Formula  Space group  System  experiment  Method  Remark  Result
Ga4Al3InSb8  No. 156  -  -  DFT-PBE  -  volumetric mass density 4.866 g/cc; average nearest-neighbour interatomic distance 2.704 Å; lattice parameter a 8.852 Å; c lattice constant 7.284 Å; mean Al–neighbor distance (4 nearest neighbors) 2.698 Å; mean In–neighbor distance (4 nearest neighbors) 2.828 Å
niobium disilicide  No. 153  neutral interstitial H atom, periodic cell with 27 atoms  -  DFT-r2SCAN  doubtful: the average over energy may be far from the value at the Fermi level itself, and can even change the other way  density of states N(E) averaged over approximately E_F ± 0.4 eV 0.290 states/eV per atom
SrPtZnGa  R3m  -  -  PET-OMat-S (machine-learned potential)  -  V/N 23.2 Å³ per atom
Hf2N2IBr  -  Se replacing Br in a sheet, 1/4 substitution  -  DFT-PBE  -  substitutional energy 1.89 eV
rock-salt BaS  Fm-3m  -  volume 32.58 Å³/atom (diffraction)  PET-MAD-S 1.6 (machine-learned potential)  -  V/N 33.1 Å³ per atom
RuFe2Ni  No. 123  -  -  PW91  -  density of states N(E) averaged over approximately E_F ± 0.2 eV 1.186 states/eV per atom; Fermi-surface average of v_F 2.312 10⁵ m/s; near-E_F spin polarization -10.69 %; largest on-site spin moment 2.266 μ_B
ZrNb(001) surface  No. 11  thickness t = 17.0 Å  -  DFT-PBE  -  work function Φ 3.44 eV
WMoS2Se2  No. 8  neutral S on the W site, periodic cell with 36 atoms  -  r2SCAN+D3(BJ)  -  average outward breathing displacement of the defect's nearest neighbours 0.167 Å; maximum host-atom displacement Δr_max 0.399 Å
CoPtSi2(100) surface  No. 31  thickness t = 5.1 Å  -  DFT-PBEsol  -  average nearest-neighbour interatomic distance 2.258 Å; z_max − z_min of the slab's atomic positions 3.425 Å; shortest interatomic distance d_min 2.201 Å
gamma-gallium selenide  No. 160  2D sheet, 2L  -  r2SCAN+D3(BJ)  -  cleaving energy 0.26 J/m²
ordered Cd0.5Hg0.5Se  No. 156  neutral Se-site vacancy (next to 1 Cd and 3 Hg), vs. pure elements, 36 atoms/cell  -  PET-OMAD-S+D3(BJ) (machine-learned potential)  -  E_form 1.62 eV
BiYO2Te  I4mm  neutral Bi vacancy, 25-atom cell, from the pure elements  -  DFT (LDA)  -  E_form 3.36 eV
Na2Au3(100) surface  No. 71  thickness t = 4.8 Å  -  DFT-PBE  -  γ_surf 0.61 J/m²
MnS2  P-1  -  MnS2 (Pa-3): formation enthalpy -53.5 kcal/mol (298 K)  r2SCAN+D3(BJ)  -  ΔH_f -0.56 eV/atom
SnHfO3  No. 148  -  -  BLYP  doubtful: it includes the strain energy of another functional's geometry  ΔH_f -2.65 eV/atom
HfZr3O8  I-42m  neutral O interstitial, 24-atom cell, from the pure elements  -  MACE-MPA-0 (machine-learned potential)  -  E_form 1.96 eV
BiSbSeTe2  -  2D sheet  -  DFT-PBE  -  ΔH_f -0.24 eV/atom
ordered Ge0.5Si0.5O2  No. 65  -  -  DFT-r2SCAN  doubtful: it includes the strain energy of another functional's geometry  ΔH_f -2.36 eV/atom
HfZrGe2O8  No. 82  neutral O-site vacancy (site 1 of 2), vs. pure elements, 24 atoms/cell  -  SevenNet-0 (machine-learned potential)  -  E_form 3.96 eV
GaAlNAs  No. 156  -  -  RPBE  -  density of states N(E) averaged over approximately E_F ± 0.2 eV 0.136 states/eV per atom
ordered InP0.5As0.5(11-20) surface  No. 160  thickness t = 6.3 Å  -  DFT-r2SCAN  -  calculated lowest direct bandgap 1.134 eV
MgY2GeSb  No. 26  -  -  PET-MAD-S 1.6 (machine-learned potential)  -  bulk modulus 47 GPa
Ga2AlAsSb2  No. 156  -  -  PET-OMAD-S (machine-learned potential)  -  lowest Γ-point phonon frequency excluding acoustic modes (imaginary reported as negative) 40.37 1/cm
HfZrTaN3  No. 5  -  -  DFT-PBEsol  -  V/N 11.2 Å³ per atom
yttria(010) surface  No. 56  thickness t = 18.2 Å  -  DFT-r2SCAN  -  valence band maximum below the vacuum level 3.94 eV
rutile-type iridium oxide  -  neutral Ir-site vacancy, supercell of 24 atoms, under oxygen-rich conditions  -  DFT-PBEsol  -  E_form 0.45 eV
ZnNi2O4  No. 227  -  -  DFT-PBEsol  -  ΔH_f -1.04 eV/atom
Hf4CrN5  I4/m  P substituting for N (next to 2 Cr and 4 Hf), 1 in 15  -  DFT-PBEsol  -  substitutional energy 3.04 eV
ordered Sn0.5Si0.5O2(100) surface  No. 31  thickness t = 4.5 Å  -  DFT-PBE  -  γ_surf 1.36 J/m²
B6P5N  No. 157  -  -  DFT-PBE  -  calculated energy band gap 0.88 eV
PbGe(110) surface  No. 216  thickness t = 6.8 Å  -  DFT (LDA)  -  density of states N(E) averaged over approximately E_F ± 0.2 eV 0.388 states/eV per atom
In2GaPAs2(11-20) surface  No. 156  thickness t = 8.4 Å  -  DFT-r2SCAN  doubtful: it includes the strain energy of another functional's geometry  γ_surf 0.61 J/m²